Simulation summary

When AsLiSb2 in No. 123 is calculated with r²SCAN+rVV10, from the optical spectrum, the free-carrier plasma energy is 9.19 eV.

We ran r2SCAN on AsBiLu2 in No. 194 and found that its phonon-limited resistivity at 300 K along the most conductive direction (r2SCAN) is 25.66 micro-ohm cm, its r2SCAN electrical resistivity anisotropy ratio (max/min) is 1.83, its ρ_ph(77 K) from Ziman's formula with r2SCAN is 5.51 micro-ohm cm, its temperature coefficient of resistivity (TCR) due to electron-phonon scattering at 300 K, calculated with r2SCAN is 0.35 % per K, its r2SCAN Drude scattering time τ at 300 K is 25.5 fs and its r2SCAN plasma frequency is 2.52 eV.

When HfHgSe4Tl2 in No. 15 is calculated with r2SCAN, the enthalpy of formation is -0.80 eV per atom.

When γ′-tetrairon nitride in No. 221 is calculated with PBE, the volumetric mass density is 7.24 g/cm³, the energy relative to the most stable decomposition products is 20 meV atom⁻¹, the atomization energy per atom is 5.02 eV per atom and the DOS at the Fermi level is 0.87 per eV per atom. In experiments on it, the density is 7212 kg/m³ (E2_1 cubic).

We ran r²SCAN+rVV10 on PbS4Sc2 in No. 62 (temperature: 300) and found that its lattice thermal conductivity along the most conductive direction at 300 K (BTE, r2SCAN) is 1.96 W/(m K), its isotopically pure average lattice thermal conductivity at 300 K (r2SCAN, BTE) is 1.13 W/(m K), its four-phonon contribution to the total scattering rate of heat-carrying phonons at 300 K (BTE, r2SCAN) is 23 %, its thermal-conductivity-weighted median phonon mean free path at 300 K from r2SCAN BTE calculations is 2.0 nm, its κ_lat along the a axis at 300 K from the phonon Boltzmann equation in r2SCAN is 0.74 W/(m K) and its κ_ph(300 K) parallel to b from the Peierls–Boltzmann equation at the r²SCAN level is 1.96 W/(m K).

When SbSnTe in No. 129 is calculated with r²SCAN, from the optical spectrum, the free-carrier plasma energy is 3.38 eV.

When NiTe2 in Pa-3 is calculated with r2SCAN, the cell volume per atom is 22.6 A^3/atom. When NiTe2 (P-3m1) is measured, the volume is 22.94 Å³/atom (diffraction).

When Cu2HgSe4Si in No. 31 is calculated with HSE06 with spin-orbit coupling, the theoretical VBM–CBM gap is 1.00 eV.

When LiMnSb in No. 129 is calculated with r2SCAN, the maximum eigenvalue of the hole effective-mass tensor is 1.20 m_e, the vertical energy spacing from the valence band edge to the next band below is 0.00 eV, the minimum CB to CB+1 separation ΔE_min around the CBM is 0.00 eV and the smallest separation ΔE_min to the next band for near-edge hole states is 0.00 eV.

We ran r2SCAN on C40 TiSi2 in P6222 and found that its theoretical VBM–CBM gap is 0.00 eV. When TiSi2 (ε) is measured, the band gap is 0 eV (metallic, no gap).

When Cu2LiS2 in No. 115 is calculated with r2SCAN, the volumetric mass density is 3.89 g/cm³, the energy relative to the most stable decomposition products is 41 meV atom⁻¹ and the DOS at the Fermi level is 0.57 per eV per atom.

We ran r2SCAN on Al2Bi2O7Sr in No. 139 and found that its cell volume per atom is 12.6 A^3/atom.

We ran r²SCAN+rVV10 on O6Sb2Ti in No. 146 and found that its cell volume per atom is 12.8 A^3/atom.

When LiMgCuSi2 in R3m is calculated with PBE, the volumetric mass density is 3.06 g/cm³, the energy relative to the most stable decomposition products is 140 meV atom⁻¹, the atomization energy per atom is 3.21 eV per atom and the DOS at the Fermi level is 0.37 per eV per atom.

We ran PBEsol on HfSSi in No. 129 and found that its lowest principal resistivity ρ_min at 300 K (phonon scattering only) is 11.45 micro-ohm cm, its ratio of the largest to the smallest principal resistivity is 5.59, its electron-phonon resistivity at 77 K in the Ziman approximation is 1.49 micro-ohm cm, its temperature coefficient of the phonon-limited resistivity at 300 K is 0.41 % per K, its τ_Drude(300 K) is 31.1 fs and its Drude plasma frequency ω_p from PBEsol is 3.16 eV.

When AsHgRb in No. 63 is calculated with r2SCAN, the net magnetic moment μ is 0.00 μB per atom.

We ran a thermal average over PBEsol's bands (fitted to HSE06's) on chalcopyrite copper gallium sulfide in No. 122 (carriers: electrons) and found that its n-type conductivity effective mass from HSE06 bands is 0.210 m_e.

We ran r2SCAN on ThAu2N in Cmcm and found that its volumetric mass density is 13.21 g/cm³, its energy relative to the most stable decomposition products is -4 meV atom⁻¹, its atomization energy per atom is 5.47 eV per atom and its DOS at the Fermi level is 0.21 per eV per atom.

We ran r2SCAN on CsMn2P2 in No. 139 and found that its volumetric mass density is 4.14 g/cm³, its energy relative to the most stable decomposition products is -27 meV atom⁻¹, its atomization energy per atom is 3.46 eV per atom and its DOS at the Fermi level is 0.78 per eV per atom.

When Al2BeC2 in No. 194 is calculated with r2SCAN, the cell volume per atom is 10.1 A^3/atom.

We ran HSE06 on Ba2O6PbW in No. 12 and found that its cell volume per atom is 16.1 A^3/atom.

When niobium(V) oxide (Nb2O5) in No. 55 is calculated with HSE06, the net magnetic moment μ is 0.00 μB per atom.

We ran r2SCAN on Si2S3 in P-31m and found that its net magnetic moment μ is 0.00 μB per atom.

We ran HSE06 on NaBF4 in I41/a and found that its theoretical VBM–CBM gap is 10.51 eV.